formula & symmetry & system & method & remark & result & experimental value \\
\hline
Ge₂Sn₆PO₁₅ & Pmm2 & - & DFT (PBEsol) & - & largest spin moment on one atom 0.286 μB & - \\
chalcopyrite CuBS2 & - & neutral B on the Cu site, simulation box of 32 atoms & DFT (r2SCAN) & - & mean outward shift of the defect site's first shell of neighbours -0.221 Å; largest shift of a host atom 0.227 Å & - \\
MoPt2-type Ni₂V & - & (100)-oriented surface, t_film = 3.7 Å & DFT (r2SCAN) & - & mean distance to the nearest neighbour 2.350 Å; distance between the film's outermost nuclei 2.361 Å; shortest distance between two atoms 2.197 Å & - \\
6R-PbI₂ & R3̄m & freestanding sheet, 1 ML & revPBE+D3(BJ) & - & energy of formation -0.9 eV/atom & - \\
Zr₂VN₃ (zirconium vanadium nitride) & P3̄m1 & - & DFT (PBEsol) & doubtful & lattice constant a 3.133 Å; lattice constant c 7.523 Å; density 7.151 g/cm³; mean distance to the nearest neighbour 2.179 Å; shortest distance between two atoms 2.121 Å & - \\
Hf₂ZrS₆ (hafnium zirconium sulfide) & R3̄ & - & PBE+D3(BJ) & - & hole mass (harmonic mean over directions) 0.651 m_e & - \\
anatase HfO2 & I41/amd & - & DFT (PBEsol) & - & theoretical band gap 4.4 eV & HfO2 (phase not stated): band gap = 5.6 eV (approximate, gate dielectric) \\
zinc-blende InP & F-43m & (110) surface, 6.3 Å film & DFT (LDA) & - & electron affinity 4.8 eV & electron affinity = 4.4 eV ((110) face, derived from the photoelectric threshold) \\
Mo₂Nb₂SSe₇ & P3m1 & neutral point defect Mo(Se) (site 1 of 7), 36 atoms per supercell, pure elements as reference & rev-vdW-DF2 & - & defect formation energy 4.7 eV & - \\
HfSTe & - & freestanding sheet & DFT (PBEsol) & - & lattice constant a 3.733 Å; mean distance to the nearest neighbour 2.637 Å; height between the outermost atoms 3.207 Å; mean distance from Te to its 3 nearest neighbours 2.877 Å & - \\
LuAgV4O12 & P-1 & neutral V interstitial, 36-atom cell, from the pure elements & DFT (r2SCAN) & doubtful: it includes the strain energy of another functional's geometry & defect formation energy -1.6 eV & - \\
AgP2 & P21/c & (001) surface, 14.2 Å film & HSE06@PBE & doubtful: the step to a band edge, which was taken from another method's bands, may not hold here & ionization energy 5.5 eV & - \\